Computed values

1. CdHgZn2S4 (010) surface (Cm), 9.9 Å film: DFT-PBEsol average nearest-neighbor distance 2.340 angstrom, vertical distance between the film's topmost and bottommost nuclei 8.543 angstrom, shortest interatomic contact 2.243 angstrom
2. SrPdAuGe2 (F222): vdW-DF-cx density of states within about 0.4 eV of the Fermi energy 0.443 states/eV per atom
3. Cd2ZnTe3 (I-4m2), Te_Zn[0] defect, 30-atom cell, from the pure elements: PET-OMAD-S (machine-learned potential) defect formation energy 2.2 eV
4. InGa5Se4S2 (Cm): PET-OMat-S+D3(BJ) (machine-learned potential) E_form -0.6 eV atom⁻¹
5. ordered Ge0.5Si2.5N4 (I-4): DFT (LDA) calculated width of the largest electronic gap close to E_F 3.632 eV, calculated energy separation between the highest filled and lowest empty states 3.632 eV
6. Cd4SSeTe2 (R3m), Ag_Cd defect (next to 3 Se and 1 Te), 1 in 16: LAK (remark: doubtful: it includes the strain energy of another functional's geometry) substitution energy 1.8 eV
7. CuSnO2 (P4mm): PBE+D3(BJ) (remark: doubtful) length of lattice vector c 4.045 angstrom
8. In2Ga2AlP5 (R3m): SevenNet-l3i5 (machine-learned potential) min. optical phonon freq. at Γ (imag. as negative) 45.09 1/cm
9. L12 Fe3Ge: DFT-PBEsol density of states within about 0.2 eV of the Fermi energy 0.735 states/eV per atom, avg. Fermi velocity v_F 2.588 10⁵ m/s, spin polarisation near the Fermi level -64.30 %, maximum local spin moment 2.155 μB; vs measured: ordered moment = 2.2 μB (for Fe, magnetization and Mossbauer spectroscopy)
10. YLuV2O8 (I-4): SevenNet-l3i5 (machine-learned potential) compression modulus 149 GPa
11. tantalum nitride, film with its surfaces parallel to the (11-20) planes, about 7 Å thick, with V for the outermost Ta: DFT-PBE density of states within about 0.2 eV of the Fermi energy 0.315 states/eV per atom, spin polarisation near the Fermi level 21.10 %, maximum local spin moment 1.058 μB
12. Sr4Mg2P3Cl3 (C2/m): DFT-r2SCAN (remark: doubtful: it includes the strain energy of another functional's geometry) E_form -1.5 eV atom⁻¹
13. MgZn2Te3 (Cm), neutral Te vacancy (site 1 of 6), 36-atom cell: DFT-r2SCAN calculated width of the largest electronic gap close to E_F 1.843 eV, calculated energy separation between the highest filled and lowest empty states 1.843 eV
14. LuLa (11-20) surface (P-6m2), 8.9 Å film: DFT-PBEsol specific surface energy 1.0 J m⁻²
15. KO3Br, film with its surfaces parallel to the (11-20) planes, about 12 Å thick, with Se for the outermost O: DFT-PBEsol valence band maximum below the vacuum level 5.9 eV
16. NbW2S3Se3 (Cm): r²SCAN+D3(BJ)-ATM density of states within about 0.2 eV of the Fermi energy 0.333 states/eV per atom
17. Ga2AlN3 (Imm2), V_N[0] defect (next to 2 Al and 2 Ga), 30-atom cell: DFT-PBEsol (remark: doubtful) M_tot per cell 0.333 μB, maximum local spin moment 0.016 μB
18. manganese phosphide, film with its surfaces parallel to the (001) planes, about 9 Å thick, with As for the outermost P: r²SCAN+rVV10 (remark: doubtful: the cells may be in different spin or electronic states, so their differences needn't come from the stated change) electron work function 5.3 eV
19. Ta2WMo2 (100) surface (C2/m), 19.4 Å film: DFT-PBEsol average nearest-neighbor distance 2.672 angstrom, vertical distance between the film's topmost and bottommost nuclei 17.77 angstrom, shortest interatomic contact 2.538 angstrom
20. NbW3Se8 (Pmm2), P substituting for Se (site 1 of 4), 6.25% P: r²SCAN+rVV10 density of states within about 0.4 eV of the Fermi energy 0.381 states/eV per atom
21. PdNiGeSi (P21/m), (010) surface, 3.4 Å film: DFT-PBEsol average nearest-neighbor distance 2.231 angstrom, vertical distance between the film's topmost and bottommost nuclei 2.080 angstrom, shortest interatomic contact 2.165 angstrom
22. MgZn3Sn2Si2O12 (R3): MACE-MPA-0+D3(BJ) (machine-learned potential) Debye temperature from elastic wave velocities 441.0 K
23. vacancy-ordered double perovskite rubidium hexabromostannate (111) surface, 12.3 Å film: DFT-PBEsol electron affinity (EA) 4.9 eV
24. CdZnO2 (P3m1), N substituting for O (next to 1 Cd and 3 Zn), 25% N: DFT-PBE cell parameter a 3.392 angstrom, length of lattice vector c 5.788 angstrom, average bond length at the dopant site (4 nearest neighbors) 2.089 angstrom, lattice volume change on a per-atom basis -0.990 %
25. Nb3W (Fm-3m): DFT-PBE density of states within about 0.4 eV of the Fermi energy 1.040 states/eV per atom
26. SrBiO2I (100) surface (Cmcm), 11.7 Å film: DFT-PBE (remark: doubtful: it includes the strain energy of another functional's geometry) specific surface energy 0.9 J m⁻²
27. lutetium nickel borocarbide (100) surface (I4/mmm), 5.1 Å film: AM05 (remark: doubtful: it includes the strain energy of another functional's geometry) specific surface energy 2.8 J m⁻²
28. Ge2SiC (Pmm2), P_C defect, 12.5% P: DFT-r2SCAN (remark: doubtful: the cells may differ in a second way, such as a distortion that only some of them made, so their differences needn't come from the stated change) cell parameter a 3.542 angstrom, unit cell dimension b 3.654 angstrom, length of lattice vector c 5.112 angstrom, average bond length at the dopant site (4 nearest neighbors) 2.402 angstrom, lattice volume change on a per-atom basis 3.943 %
29. D0c Pt3Al: PET-OMAD-S (machine-learned potential) E_form -0.7 eV atom⁻¹; vs measured: Pt3Al (P4/mbm): formation enthalpy = -280 kJ/mol (quoted from the de Boer 1988 and Pretorius 1991 compilations)
30. HfZrTiN3 (P3m1), V_N[0] defect (next to 3 Ti and 3 Zr), 24-atom cell: DFT-PBE density of states within about 0.4 eV of the Fermi energy 0.377 states/eV per atom
31. CoFe (P2/c), (001) surface, 3.4 Å film: DFT-PBEsol specific surface energy 2.8 J m⁻²
32. Mo3VS8 (Imm2): GFN1-xTB (tight binding) density of states within about 0.4 eV of the Fermi energy 0.412 states/eV per atom